Formula, Space group, System, Theory, Remark, Result, lab value
cesium thorate, Cmc2_1, -, HSE06, -, calculated minimum direct energy gap 4.04 eV, -
barium hexafluoroplumbate, C2/m, -, r2SCAN+rVV10, -, pressure coefficient of the mean refractive index 11.24 10⁻³ per GPa; stress-optical constant C_max 12.4 per TPa; maximum M_2 (longitudinal acoustic mode) 11.01 10⁻¹⁵ s³/kg; maximum n⁷p²/(ρv) for Brillouin scattering 109.5 10⁻⁹ m² s/kg, -
SrBON, P21/c, -, GW (G0W0@r2SCAN), -, calculated E_gap 5.61 eV, -
NaCl-type silver iodide, -, temperature: 300, "PET-MAD, anharmonic (SCPH) (on a structure that the potential relaxed and DFT didn't)", -, "MLIP-based SCPH lowest static phonon frequency of the superlattice at room temperature 12 cm^-1; SCPH static frequency of the lowest cell-doubling phonon at room temperature with an MLIP 15 cm^-1; static frequency of the lowest-lying zone-centre optic mode, provided it is polar, at room temperature by SCPH with a machine-learning interatomic potential 42 cm^-1; σ^A(300 K) from SCPH using an ML potential 0.60; vibrational free energy at room temperature from SCPH with a machine-learned potential -105.0 meV atom⁻¹; minimum T with no imaginary phonon modes (SCPH + MLIP) 0.0 K", -
barium mercury oxide (BaHg2O2), C2/m, -, r2SCAN, -, mass density 7.86 g/cm³; formation energy with respect to competing phases 42 meV atom⁻¹; E_coh 3.11 eV atom⁻¹, -
intermetallic Na2SrZn, P4mm, -, r2SCAN, -, ΔE_f 0.01 eV atom⁻¹, -
F2NO3Re2, Pmmm, -, r2SCAN+rVV10, -, total magnetic moment per atom 0.00 Bohr magnetons per atom, -
intermetallic Ti2Nb3Ga3, I4/m, -, r2SCAN, -, charge-current spin polarization P_j (majority spin positive) 0.0 %, -
intermetallic ThPt3, Pm-3m, -, r2SCAN, -, mass density 18.10 g/cm³; formation energy with respect to competing phases 32 meV atom⁻¹; E_coh 6.87 eV atom⁻¹; D(E_F) 0.34 per eV per atom, -
Ca3NiGa3Ge2, P-62m, -, PBE, -, charge-current spin polarization P_j (majority spin positive) 0.0 %, -
O6SrTe2, P3, -, TASK, -, calculated direct–fundamental bandgap difference (TASK) 0.22 eV, -
intermetallic K3AuSn4, Pmmn, -, HSE06, -, calculated E_gap 0.72 eV, -
molybdenum gallium boride (MoGaB), Cmcm, -, r2SCAN, -, calculated E_gap 0.00 eV, -
pyrite-type MgSe2, Pa-3, -, HSE06, -, calculated minimum direct energy gap 2.84 eV, -
HTeO2F, P212121, -, r2SCAN+D4, -, mean atomic volume 12.6 Å^3/atom, -
cesium lutetium oxide (CsLuO2), P6_3/mmc, -, r2SCAN, -, optical dielectric constant 3.93; frequency of the lowest-lying optic mode at the zone centre 35 cm^-1; wavenumber of the highest vibrational mode at the Brillouin zone center with TO–LO splitting 485 cm^-1, -
barium copper selenide (BaCu2Se2), I4/mmm, -, HSE06, -, calculated E_gap 1.22 eV, "BaCu2Se2 (Pnma): band gap 1.8 eV (powder, 295 K, diffuse reflectance)"
zirconium titanium oxide (ZrTi2O6), I-42d, -, "HSE06, on the structure from r2SCAN, of the electrons alone, at long wavelengths", -, index of refraction calculated with HSE06 2.286; birefringence at the HSE06 level 0.168, -
Ba2FGe2H, R3m, -, r2SCAN, -, total magnetic moment per atom 0.00 Bohr magnetons per atom, -
lanthanum magnesium zirconium oxide (La2MgZrO6), P2_1/m, -, r2SCAN, without LO-TO splitting, highest Γ-point phonon frequency 723 cm^-1, -
N4OZr4, I4/m, -, r2SCAN, -, mass density 6.27 g/cm³; formation energy with respect to competing phases 77 meV atom⁻¹; E_coh 7.09 eV atom⁻¹; D(E_F) 0.22 per eV per atom, -
intermetallic LiTiIr2, I4/mmm, -, r2SCAN, -, ΔE_f -0.67 eV atom⁻¹, -
Ge3S2Se, P3m1, -, r2SCAN, -, total magnetic moment per atom 0.00 Bohr magnetons per atom, -
potassium iodate, I-42m, -, r2SCAN, -, r2SCAN-calculated ε_inf 3.26, -
alpha-magnesium sulfate, -, -, r2SCAN+rVV10, -, mean atomic volume 10.8 Å^3/atom, "volume 10.96 Å³/atom (4 K, diffraction)"
intermetallic Ti2Ga3, P4/m, -, r2SCAN, -, mass density 6.54 g/cm³; formation energy with respect to competing phases -6 meV atom⁻¹; E_coh 4.08 eV atom⁻¹; D(E_F) 0.52 per eV per atom, -
TiIrBe2, Fm-3m, -, r2SCAN, -, mass density 9.47 g/cm³; formation energy with respect to competing phases 134 meV atom⁻¹; E_coh 5.45 eV atom⁻¹; D(E_F) 0.30 per eV per atom, -
BiTaO4, C2/c, -, PBEsol, -, ΔE_f -2.27 eV atom⁻¹, -
ClCsF2, P4/mmm, -, r2SCAN, -, total magnetic moment per atom 0.00 Bohr magnetons per atom, -
potassium cobalt selenide (KCo2Se2), I4/mmm, -, r2SCAN+rVV10, -, width of the hyperbolic energy window 0.30 eV; chroma C* 21; CIELAB L* 62; CIELAB a* -5; colour coordinate b* 21; minimum ħω_p over polarizations 0.02 eV, -
rock-salt cadmium telluride, -, -, "r2SCAN+rVV10, for the best-conducting or the mean polarisation", -, photon energy for an interband contribution of 1 to the imaginary permittivity (light polarized along the best-conducting direction or polarization-averaged) 1.84 eV; lowest plasmon energy ħω_p (highest-conductivity or averaged polarization) 0.90 eV, -
sodium gold antimonide (NaAuSb), F-43m, -, r2SCAN, -, ΔE_f -0.35 eV atom⁻¹, -